2H-tin disulfide by PBE+D3(BJ) → G_Hill 23.49 GPa, polycrystalline Young's modulus (Hill) 58.05 GPa, second-order elastic constant C11 127.2 GPa, second-order elastic constant C12 33.38 GPa, second-order elastic constant C13 14.44 GPa
RbLuS2 (R-3m) by PET-OMAD-S (machine-learned potential) → G_Hill 22.82 GPa, polycrystalline Young's modulus (Hill) 57.97 GPa, second-order elastic constant C11 68.26 GPa, second-order elastic constant C12 23.56 GPa, second-order elastic constant C13 26.72 GPa, second-order elastic constant C33 91.58 GPa
rock-salt LiBr (Fm-3m), at 15 GPa by PET-OMAD-S (machine-learned potential) → G_Hill 32.34 GPa, polycrystalline Young's modulus (Hill) 84.46 GPa, second-order elastic constant C11 154.1 GPa, second-order elastic constant C12 31.70 GPa, second-order elastic constant C44 20.49 GPa, VRH Poisson's ratio 0.306; vs experiment: LiBr (Fm-3m) at ambient pressure: C11 39.4 GPa (single crystal, 298 K), C44 19.1 GPa (single crystal, 298 K), Poisson's ratio 0.267 (single crystal, 300 K); LiBr (NaCl structure, Fm-3m) at ambient pressure: Young's modulus 37.67 GPa (polycrystal, 298 K, Voigt-Reuss-Hill average of single-crystal constants, from single-crystal elastic constants); LiBr (rock salt, Fm-3m) at ambient pressure: shear modulus 15.06 GPa (295 K, Hill average of single-crystal elastic constants, ultrasonic pulse), C12 18.8 GPa (single crystal)
ZrV3 (Fm-3m) by SevenNet-0 (machine-learned potential) → G_Hill 14.23 GPa, polycrystalline Young's modulus (Hill) 41.24 GPa, ω_max(Γ) of the simulation cell 208.6 cm^-1, mixing enthalpy (reference states: V and Zr, both in space group Im3̄m) 249.3 meV atom⁻¹, VRH Poisson's ratio 0.449, longitudinal sound velocity v_l (polycrystalline) 4.899 km/s
TiTaVAl₅ (P4/mmm) by PET-OMAD-S (machine-learned potential) → G_Hill 73.80 GPa, polycrystalline Young's modulus (Hill) 184.1 GPa, second-order elastic constant C11 181.4 GPa, second-order elastic constant C12 112.3 GPa, second-order elastic constant C13 78.22 GPa, second-order elastic constant C33 192.9 GPa
Co2ZrSi2 (I4/mmm), at 10 GPa by PET-OMAD-S (machine-learned potential) → G_Hill 121.7 GPa, polycrystalline Young's modulus (Hill) 310.0 GPa, second-order elastic constant C11 348.3 GPa, second-order elastic constant C12 170.4 GPa, second-order elastic constant C13 157.0 GPa, second-order elastic constant C33 389.9 GPa
Zr₂TaB₆ (R3̄m) by PET-OMAD-S (machine-learned potential) → G_Hill 203.4 GPa, polycrystalline Young's modulus (Hill) 471.2 GPa, ω_max(Γ) of the simulation cell 767.3 cm^-1, energy relative to the composition-weighted average of ZrB₂ and TaB₂ in their P6/mmm forms -19.17 meV atom⁻¹, VRH Poisson's ratio 0.158, longitudinal sound velocity v_l (polycrystalline) 7.827 km/s
NiAgCu₂ (P4/mmm) by MACE-MPA-0 (machine-learned potential) → G_Hill 48.00 GPa, polycrystalline Young's modulus (Hill) 128.1 GPa, second-order elastic constant C11 169.3 GPa, second-order elastic constant C12 103.1 GPa, second-order elastic constant C13 116.9 GPa, second-order elastic constant C33 149.3 GPa
ThCr2Si2-type ScCo₂Si₂ by PET-OMAD-S (machine-learned potential) → G_Hill 94.50 GPa, polycrystalline Young's modulus (Hill) 237.4 GPa, second-order elastic constant C11 261.7 GPa, second-order elastic constant C12 111.9 GPa, second-order elastic constant C13 107.2 GPa, second-order elastic constant C33 284.4 GPa
InGa₂PAs₂ (I4̄m2) by GGA-PBEsol → G_Hill 37.82 GPa, polycrystalline Young's modulus (Hill) 95.79 GPa, second-order elastic constant C11 126.2 GPa, second-order elastic constant C12 26.99 GPa, second-order elastic constant C13 50.99 GPa
C (Fd-3m) by GGA-PBEsol → G_Hill 526.0 GPa, polycrystalline Young's modulus (Hill) 1136 GPa, second-order elastic constant C11 1069 GPa, second-order elastic constant C12 141.6 GPa, second-order elastic constant C44 572.3 GPa; vs experiment: shear modulus 535.7 GPa (diamond), Young's modulus 1200 GPa (diamond, 298 K), C11 1070 GPa (diamond, single crystal), C12 125 GPa (cubic, single crystal), C44 576 GPa (cubic, single crystal)
zinc-blende GaAs (F-43m), +1.2% uniaxial strain along [110] by GGA-PBEsol → G_Hill 42.67 GPa, polycrystalline Young's modulus (Hill) 105.8 GPa, E_strained − E_unstrained 1.019 meV atom⁻¹, VRH Poisson's ratio 0.240, longitudinal sound velocity v_l (polycrystalline) 4.872 km/s; vs experiment: unstrained GaAs (F-43m): shear modulus 46.6 GPa, Young's modulus 123 GPa; unstrained GaAs (cubic, F-43m): longitudinal speed of sound 5.2 km/s; unstrained GaAs (sphalerite, F-43m): Poisson's ratio 0.29
rosiaite-type strontium metaantimonate by PET-OMAD-S (machine-learned potential) → G_Hill 44.80 GPa, polycrystalline Young's modulus (Hill) 115.8 GPa, second-order elastic constant C11 217.4 GPa, second-order elastic constant C12 103.1 GPa, second-order elastic constant C13 49.72 GPa, second-order elastic constant C33 94.44 GPa
zinc-blende BeSe (F-43m), at 12 GPa by GGA-PBEsol → G_Hill 61.08 GPa, polycrystalline Young's modulus (Hill) 157.4 GPa, second-order elastic constant C11 178.9 GPa, second-order elastic constant C12 96.63 GPa, second-order elastic constant C44 79.58 GPa
cubic barium stannate, at 5 GPa by GGA-PBEsol → G_Hill 105.9 GPa, polycrystalline Young's modulus (Hill) 264.6 GPa, second-order elastic constant C11 327.4 GPa, second-order elastic constant C12 100.7 GPa, second-order elastic constant C44 101.2 GPa; vs experiment: BaSnO3 (Pm-3m) at ambient pressure: Young's modulus 244 GPa (powder, ultrasonic pulse-echo); BaSnO3 (cubic, Pm-3m) at ambient pressure: shear modulus 99.9 GPa (ceramic, 298 K, about 95% dense)
rock-salt CsCl (Fm-3m) by GGA-PBEsol → G_Hill 6.78 GPa, polycrystalline Young's modulus (Hill) 17.67 GPa, second-order elastic constant C11 34.85 GPa, second-order elastic constant C12 5.12 GPa, second-order elastic constant C44 3.75 GPa, ω_max(Γ) of the simulation cell 109.0 cm^-1; vs experiment: CsCl (CsCl type, Pm-3m): shear modulus 10.14 GPa (286 K, Hill average from single-crystal constants, ultrasonic pulse); CsCl (Pm-3m): Young's modulus 25 GPa
ordered Mg₀.₂₅Zn₀.₇₅O (Cm) by GGA-PBEsol → G_Hill 41.43 GPa, polycrystalline Young's modulus (Hill) 113.1 GPa, ω_max(Γ) of the simulation cell 548.4 cm^-1, energy relative to the composition-weighted average of ZnO and MgO in their P63mc forms -4.983 meV atom⁻¹, VRH Poisson's ratio 0.364, longitudinal sound velocity v_l (polycrystalline) 6.244 km/s
trichromium silicide (Pm3̄n) by PET-OMAD-S (machine-learned potential) → G_Hill 156.6 GPa, polycrystalline Young's modulus (Hill) 387.1 GPa, second-order elastic constant C11 480.4 GPa, second-order elastic constant C12 126.3 GPa, second-order elastic constant C44 144.3 GPa, VRH Poisson's ratio 0.236; vs experiment: shear modulus 137 GPa, Young's modulus 351 GPa, C11 415.5 GPa (single crystal, ultrasonic wave speeds), C12 98.7 GPa, C44 129 GPa, Poisson's ratio 0.286
LaAgSb2 (P4/nmm) by GGA-PBEsol → G_Hill 35.66 GPa, polycrystalline Young's modulus (Hill) 91.57 GPa, second-order elastic constant C11 120.8 GPa, second-order elastic constant C12 57.17 GPa, second-order elastic constant C13 53.34 GPa, second-order elastic constant C33 80.98 GPa
wurtzite cadmium selenide (P6₃mc) by GGA-PBEsol → G_Hill 14.84 GPa, polycrystalline Young's modulus (Hill) 40.66 GPa, second-order elastic constant C11 72.74 GPa, second-order elastic constant C12 44.43 GPa, second-order elastic constant C13 37.71 GPa; vs experiment: shear modulus 15.3 GPa, Young's modulus 50 GPa, C11 74.9 GPa (single crystal, 298 K), C12 46.1 GPa, C13 39.3 GPa (at room temperature, on a single crystal)
Ag₂CuAl (I4̄m2) by PET-MAD-S 1.6 (machine-learned potential) → G_Hill 22.56 GPa, polycrystalline Young's modulus (Hill) 63.14 GPa, second-order elastic constant C11 110.3 GPa, second-order elastic constant C12 105.0 GPa, second-order elastic constant C13 94.97 GPa, second-order elastic constant C33 129.5 GPa
AlB2-type yttrium diboride, at 8 GPa by PET-OMAD-S (machine-learned potential) → G_Hill 152.1 GPa, polycrystalline Young's modulus (Hill) 355.4 GPa, second-order elastic constant C11 376.4 GPa, second-order elastic constant C12 79.55 GPa, second-order elastic constant C13 89.68 GPa, second-order elastic constant C33 339.5 GPa
ordered Sc₀.₅In₀.₅N (P4/mmm), 1 + 1 superlattice by GGA-PBEsol → G_Hill 121.0 GPa, polycrystalline Young's modulus (Hill) 300.6 GPa, VRH Poisson's ratio 0.242, longitudinal sound velocity v_l (polycrystalline) 7.371 km/s, transverse elastic wave velocity in the polycrystal 4.298 km/s, Debye temperature from elastic wave velocities 621.7 K
HfSnC₂ (P4̄m2) by vdW-DF-cx → G_Hill 46.95 GPa, polycrystalline Young's modulus (Hill) 126.3 GPa, second-order elastic constant C11 235.8 GPa, second-order elastic constant C12 63.71 GPa, second-order elastic constant C13 107.5 GPa
rock-salt sodium fluoride by GGA-PBEsol → G_Hill 32.19 GPa, polycrystalline Young's modulus (Hill) 79.52 GPa, second-order elastic constant C11 105.8 GPa, second-order elastic constant C12 22.10 GPa, second-order elastic constant C44 26.99 GPa, VRH Poisson's ratio 0.235; vs experiment: shear modulus 31.2 GPa (isotropic average of measured elastic constants), Young's modulus 77 GPa (cubic, 293 K, polycrystal average from single-crystal data), C11 97.1 GPa (villiaumite, single crystal, 298 K), C12 24.2 GPa (single crystal), C44 28.2 GPa (298 K, ultrasonic pulse superposition), Poisson's ratio 0.236 (NaCl structure, polycrystal, 298 K, Voigt-Reuss-Hill average of single-crystal constants, from single-crystal elastic constants)
MoTaNbC3 (I4mm) by MACE-MPA-0 (machine-learned potential) → G_Hill 184.6 GPa, polycrystalline Young's modulus (Hill) 470.8 GPa, second-order elastic constant C11 609.9 GPa, second-order elastic constant C12 303.6 GPa, second-order elastic constant C13 175.2 GPa, second-order elastic constant C33 618.0 GPa
ZrWC₂ (P6̄m2) by PET-OMat-S (machine-learned potential) → G_Hill 136.3 GPa, polycrystalline Young's modulus (Hill) 349.5 GPa, second-order elastic constant C11 475.4 GPa, second-order elastic constant C12 160.8 GPa, second-order elastic constant C13 168.7 GPa, second-order elastic constant C33 458.1 GPa
ordered ScSb₀.₂₅P₀.₇₅ (Pm3̄m) by PET-OMAD-S (machine-learned potential) → G_Hill 51.24 GPa, polycrystalline Young's modulus (Hill) 130.0 GPa, ω_max(Γ) of the simulation cell 327.8 cm^-1, energy relative to the composition-weighted average of ScSb and ScP in their Fm3̄m forms 103.6 meV atom⁻¹, VRH Poisson's ratio 0.269, longitudinal sound velocity v_l (polycrystalline) 6.256 km/s
rock-salt sodium chloride (Fm3̄m) by GGA-PBEsol → G_Hill 15.57 GPa, polycrystalline Young's modulus (Hill) 39.07 GPa, second-order elastic constant C11 56.67 GPa, second-order elastic constant C12 11.51 GPa, second-order elastic constant C44 12.09 GPa, VRH Poisson's ratio 0.255; vs experiment: shear modulus 15 GPa (halite), Young's modulus 40 GPa (rock salt), C11 49.4 GPa (single crystal, 298 K, adiabatic), C12 12.3 GPa (adiabatic), C44 12.9 GPa (single crystal, 298 K), Poisson's ratio 0.252 (rock salt, 297 K, Hill average from single-crystal constants, resonance)
ordered Cd₀.₅Mg₀.₅S (P3m1) by GGA-PBEsol → G_Hill 17.20 GPa, polycrystalline Young's modulus (Hill) 47.06 GPa, second-order elastic constant C11 84.51 GPa, second-order elastic constant C12 51.18 GPa, second-order elastic constant C13 43.93 GPa
HfZrTiN₃ (I4mm) by SevenNet-0 (machine-learned potential) → G_Hill 110.0 GPa, polycrystalline Young's modulus (Hill) 292.4 GPa, second-order elastic constant C11 441.2 GPa, second-order elastic constant C12 277.5 GPa, second-order elastic constant C13 168.4 GPa, second-order elastic constant C33 466.1 GPa
wurtzite BeO (P63mc), at 5 GPa by GGA-PBEsol → G_Hill 158.1 GPa, polycrystalline Young's modulus (Hill) 388.3 GPa, second-order elastic constant C11 462.3 GPa, second-order elastic constant C12 144.8 GPa, second-order elastic constant C13 105.2 GPa; vs experiment: BeO (P63mc) at ambient pressure: shear modulus 145 GPa (ceramic, Thermalox grade, sample density 2.84 g/cm3), Young's modulus 310 GPa (ceramic, 98% BeO); BeO (bromellite, P63mc) at ambient pressure: C11 460.6 GPa (single crystal), C12 126.5 GPa (single crystal); BeO (wurtzite, P63mc) at ambient pressure: C13 88.48 GPa (single crystal, 298 K, adiabatic)